First-principles data

| compound | symmetry | case | method | remark | result | measured |
|---|---|---|---|---|---|---|
| Os3Ba2O8 | C2/m | - | PET-OMat-S (machine-learned potential) | - | cell volume per atom 15.6 Å^3/atom | - |
| VPt2S3Se3 | Cm | - | rev-vdW-DF2 | - | mean V-site bond distance (CN = 6) 2.441 Å | - |
| NbAlMo6 | P4/mmm | +3% biaxial strain in the (001) plane | DFT-r2SCAN | - | cell volume per atom 16.3 Å^3/atom | - |
| GaAl3SbAs3 | P3m1 | - | DFT-r2SCAN | - | unit-cell edge length a 4.089 Å; c 13.51 Å; density ρ 4.220 g/cm³; mean nearest-neighbour (NN) spacing 2.487 Å | - |
| C16H24B2P2 | P-1 | at p = 0.5 GPa | rVV10 | - | hole eff. mass (directional harmonic avg.) 1.851 m_0 | - |
| HfTa2SiC4 | P3m1 | - | r2SCAN-L | - | computed energy gap 0.00 eV | - |
| C2H8N2 | P21/c | at 2 GPa | HSE06+D3 | - | CBM effective mass 0.60 m_0 | - |
| ordered AlTe0.5Se0.5 | - | freestanding sheet | evGW0@r2SCAN | - | computed energy gap 3.33 eV | - |
| ordered Sn0.5Ge0.5Pb2 | Cm | at p = 4 GPa | DFT-PBEsol | - | density of electronic states g(E) within roughly 0.2 eV on either side of the Fermi level 0.182 states/eV per atom | - |
| Mn3TeO6 | R-3 | - | DFT-r2SCAN | - | cell volume per atom 12.1 Å^3/atom | volume = 12.11 Å³/atom (293 K, diffraction) |
| TiK2Br4I2 | C2/m | - | SCAN | - | cell volume per atom 34.4 Å^3/atom | - |
| Nb5Ag3 | Cmm2 | - | PET-MAD-S 1.6 (machine-learned potential) | - | cell volume per atom 17.8 Å^3/atom | - |
| ordered AlP0.4As0.6 | I-4m2 | at p = 4 GPa | RS-DDH | - | reflectance (589 nm) 23.69 %; n(589 nm) 2.896; imaginary part of the refractive index at 589 nm 0.000; n(193 nm) 2.161; imaginary part of the refractive index at 193 nm 3.140 | - |
| La4ZnAg2Ga | R3m | R3m order with 75% unlike pairs | DFT-r2SCAN | - | cell volume per atom 27.3 Å^3/atom | - |
| AgGdMg2 | I4/mmm | - | MACE-MPA-0 (machine-learned potential) | - | G_H 22.33 GPa; aggregate Young's modulus Y (VRH) 58.31 GPa; polycrystalline Poisson's ratio ν (Hill average) 0.306; longitudinal wave speed c_L in a polycrystal 3.717 km/s; aggregate shear-wave velocity V_S 1.967 km/s; Debye temperature from elastic constants 231.6 K | - |
| Cu3Pt3Hf2 | Pmmm | - | MACE-MPA-0 (machine-learned potential) | - | E_f -0.59 eV/atom | - |
| ZnS | P3m1 | at p = 6 GPa | MACE-MPA-0 (machine-learned potential) | - | cell volume per atom 18.8 Å^3/atom | ZnS (10-layer polytype, P63mc) at ambient pressure: volume = 19.76 Å³/atom (diffraction) |
| GaLuB2O6 | R-3 | - | HSE12s | - | CBM effective mass 0.56 m_0 | - |
| Mn2NpGe2 | I4/mmm | - | DFT-r2SCAN | not the ground state; doubtful | cell volume per atom 18.9 Å^3/atom | - |
| In2Ge2S7 | Fd-3m | at p = 8 GPa | DFT-PBEsol | - | computed energy gap 0.00 eV | - |
| Cu3PtY2La2 | Cm | - | DFT-HSE06 | - | density of electronic states g(E) within roughly 0.4 eV on either side of the Fermi level 0.693 states/eV per atom | - |
| RbKCu2F6 | I422 | at 4 GPa | DFT-r2SCAN | - | density of electronic states g(E) within roughly 0.2 eV on either side of the Fermi level 0.342 states/eV per atom; highest spin moment of any atom 0.000 Bohr magnetons | - |
| Fe3V | Pm-3m | - | MACE-MPA-0 (machine-learned potential) | without LO-TO splitting | top zone-centre optical mode 195 cm-1 | - |
| Nb2SSeTe2 | P3m1 | P3m1 order with 8% unlike pairs | DFT-r2SCAN | - | density of electronic states g(E) within roughly 0.4 eV on either side of the Fermi level 0.674 states/eV per atom | - |
| TaTiVWS8 | P2/m | - | rev-vdW-DF2 | - | cell volume per atom 18.2 Å^3/atom | - |
| ordered Mg0.5Zn0.5S0.875Se0.125 | P3m1 | -1.5% (10-10) biaxial strain | AM05 | - | computed minimum vertical band gap 2.156 eV | - |
| ZnCoTi2 | P4/mmm | - | r2SCAN+rVV10 | - | E_f -0.23 eV/atom | - |
| KTlS | Pnma | - | DFT-PBEsol | - | B_0 15 GPa | - |
| FeMgLiO3 | Imm2 | uniaxial [001] strain of -1.5% | SCAN | - | total magnetic moment per atom 0.00 μB/atom | - |
| ScKSSe | R3m | - | TASK | - | hole eff. mass (directional harmonic avg.) 0.518 m_0 | - |
| Nb15V | Cmmm | +2.25% shear strain between [001] and [100] | DFT-r2SCAN | - | mean nearest-neighbour (NN) spacing 2.798 Å; smallest first-neighbour distance of vanadium 2.763 Å; longest V bond length in the first coordination shell 2.841 Å | - |
| ordered LiSn0.5Ge0.5O2 | Cm | - | DFT-HSE06 | - | computed minimum vertical band gap 3.925 eV; hole eff. mass (directional harmonic avg.) 1.179 m_0 | - |